First-principles data

formula; symmetry; method; bulk modulus B [GPa]; observed
Sc₃Zr₅N₈; R3̄m; r2SCAN+rVV10; 248; -
CrCoB₈; P2₁2₁2; r2SCAN; 260; -
Cs₂Mg₂CoSb₃O₁₂; P1̄; r2SCAN; 79; -
MnGa₃; P4₂/mnm; r2SCAN; 81; -
ThSbSe; P4/nmm; r2SCAN; 84; -
ScSbSe3; C2/c; r2SCAN+rVV10; 28; -
VIrGe; F4̄3m; r2SCAN; 205; -
Hf16AgC12S8; R-3m; r2SCAN; 91; -
MgSc₅Nb₆O₂₄; P1̄; r2SCAN; 166; -
epsilon-tantalum mononitride; P6̄2m; r2SCAN; 327; bulk modulus = 288 GPa (powder, synchrotron X-ray diffraction in a diamond anvil cell)
CuCrP₂S₆ (copper chromium thiophosphate); P2₁/c; r2SCAN+rVV10; 38; -
Lu₇Pt₁₆Cu₈Be; I4/mmm; r2SCAN; 176; -
Mg₃In₄; Cmmm; r2SCAN+rVV10; 49; -
Cd₂ZnSe₃; Pnma; r2SCAN+rVV10; 53; -
PbThI6; P-31c; r2SCAN; 6; -
MgGa₂GeN₄; Pmn2₁; r2SCAN; 180; -